Computed values

C4Si3Ti in #156
functional: LDA
m_e*: 0.42 m_e

Ag2BaGeS4 in #121, +2% equibiaxial strain in (001)
functional: PBEsol
volume per atom: 23.2 A^3/atom
experimental value: unstrained Ag2BaGeS4 (I-42m): volume = 23.36 Å³/atom (diffraction)

hexagonal Na3Sb, +0.75% equibiaxial strain in (0001)
functional: PBE+D3(BJ)
min. optical phonon freq. at Γ (imag. as negative): 44.15 cm⁻¹

Al4GaInN6 in #156, +0.75% equibiaxial strain in (0001)
functional: PBE
calculated band-gap energy: 1.58 eV

GaSbTe3 in #12
functional: PBE+D3(BJ)
mean Ga-site bond distance (CN = 5): 2.886 Å

C2GaV in #156, +3.6% equibiaxial strain in (0001)
functional: PBEsol
volume per atom: 12.1 A^3/atom

Ag2Cu3 in #166, shear strain of +1.12% between the [1-100] and [0001] directions
functional: r2SCAN
mean nearest-neighbour distance: 2.576 Å
distance from silver to the closest atom in its first coordination shell: 2.709 Å
maximum first-shell bond length around silver: 2.980 Å

ordered In0.4Ga0.4Al0.2As in #160, shear strain of +1.2% between the [11-20] and [1-100] directions
functional: PBEsol
remark: doubtful: the gap is so narrow that the bands may be crossed or inverted
calculated min. direct gap: 0.029 eV